PET-OMat-S (machine-learned potential) gives MnTe (P6_3/mmc) (under 3 GPa) an average volume per atom of 21.6 Å³/atom. In experiments on MnTe (P63/mmc) at ambient pressure, the volume is 25.20 Å³/atom (diffraction). GFN1-xTB (tight binding) predicts that ordered Si0.5Ge0.5 (P-6m2) has a B0 of 76 GPa. DFT (PBE) predicts that GaAl2As3 (P3m1) has a computed smallest direct gap of 0.946 eV. DFT (PBE) predicts that anatase-type SnO2 has a me* of 0.22 m_0. In experiments on SnO2 (P42/mnm), the electron mass is 0.3 m_e (density-of-states). PET-OMat-S (machine-learned potential) gives MnZn6 (Cmmm) an average volume per atom of 15.3 Å³/atom. DFT-LDA gives CuScO2 (P-6m2) an enthalpy of formation of -2.30 eV/atom. PBE+U gives CsCoNb2O7 (Pmc21) a net magnetization of 0.00 μB per atom. EAM (force field) predicts that Al3Ni2 (R-3m) (+2% strain along [0001], no Poisson relaxation) has an E(ε) − E(0) of 3.196 meV/atom and a uniaxial stress σ (positive in tension) of 3.542 GPa. SevenNet-l3i5+D3(BJ) (machine-learned potential) predicts that rhombohedral Sb2Se3 has an average volume per atom of 25.9 Å³/atom. Measurements on Sb2Se3 (Pnma) find a volume of 27.09 Å³/atom (diffraction). DFT (PBE) gives RhSn (P63/mmc) a DOS within ~0.2 eV of EF of 0.374 states/eV per atom and an avg. Fermi velocity vF of 7.701 10⁵ m/s. DFT (PBE) gives Zr3Se (P6322) (remark: without LO-TO splitting) a maximum zone-center phonon frequency (no LO-TO splitting) of 302 1/cm. DFT (PBEsol) gives 4H-ZnS (biaxially strained by +1.5% in the (0001) plane) a me* of 0.17 m_0. In the lab, unstrained ZnS (phase not stated) shows an electron mass of 0.28 m_e (300 K).